Calculated properties

Mn6PtAl2 [P-62m]
functional: SCAN
remark: doubtful
mean atomic volume: 11.6 Å³ per atom

TaWCo6 [P4/mmm], lattice parameters set to TaWRu6 values
functional: DFT (PBEsol)
calculated VBM–CBM gap: 0.00 eV

M'-LuTaO4 [P2/c]
functional: PBE0@PBE
calculated VBM–CBM gap: 6.73 eV

GeSi4C [Imm2]
functional: r2SCAN meta-GGA
remark: doubtful: it includes the strain energy of another functional's geometry
E_f: 0.30 eV per atom

NbCl5 [Cmcm]
functional: DFT (PBE)
remark: doubtful: it includes the strain energy of another functional's geometry
E_f: -0.88 eV per atom
measured: NbCl5 (C2/m): formation enthalpy = -797.7 kJ/mol, or -1.378 eV per atom (at 298 K)

KCuI3 [P6_3/mmc]
functional: DFT (PBE)
mean atomic volume: 36.8 Å³ per atom

Bi3SbSe6, two-dimensional crystal
functional: PW91
remark: doubtful
valence band maximum below the vacuum level: 5.72 eV

SiO2 [P1], biaxial ε∥ = +1%, (001) plane
functional: Vashishta (force field)
mean atomic volume: 17.1 Å³ per atom
measured: unstrained SiO2 (P1): volume = 14.74 Å³/atom (diffraction)

HfSnSe2Te2, two-dimensional crystal, in-plane uniaxial ε = +4%, ⊥ shortest lattice translation
functional: r2SCAN meta-GGA
remark: doubtful
WF: 5.71 eV

Hg3SeTe2 [Imm2]
functional: TPSS
E_f: -0.14 eV per atom

Ti2NbN3 [P-3m1]
functional: DFT (PBE)
mean atomic volume: 10.0 Å³ per atom

WSSe, two-dimensional crystal, both in-plane lattice constants changed by -0.8%
functional: GFN1-xTB (tight binding)
remark: without LO-TO splitting
highest optical phonon frequency at Γ: 426 cm-1

tetragonal perovskite SrHfO3
functional: DFT (PBEsol)
calculated minimum direct band gap: 4.261 eV
measured: SrHfO3 (Pnma): band gap = 6.1 eV (film, spectroscopic ellipsometry)

InB2N3 [Fmm2]
functional: DFT-LDA
calculated minimum direct band gap: 2.897 eV

Sc2ZnSnO6 [P-6m2]
functional: DFT (PBEsol)
mean atomic volume: 12.0 Å³ per atom

La3RuAl2O9 [P4/mmm]
functional: MACE-MPA-0 (machine-learned potential)
elastic modulus C44: 65.30 GPa
Poisson's ratio (Hill): 0.319
polycrystalline longitudinal sound velocity: 6.805 km/s
polycrystalline shear wave velocity: 3.507 km/s
θD from the mean sound velocity: 516.4 K